C9H6FNO3S (P-1): calculated and measured properties

Volume. Calculations give 10.57 Å³/atom with r2SCAN+D3(BJ)-ATM, 10.44 Å³/atom with rVV10, 10.43 Å³/atom with r2SCAN+D3(BJ), 9.589 Å³/atom with DFT-LDA, 10.27 Å³/atom with r2SCAN+rVV10, 9.899 Å³/atom with PBEsol+D3 and 10.77 Å³/atom with HSE06+D3. In the lab it is 11.53 Å³/atom (298 K, diffraction).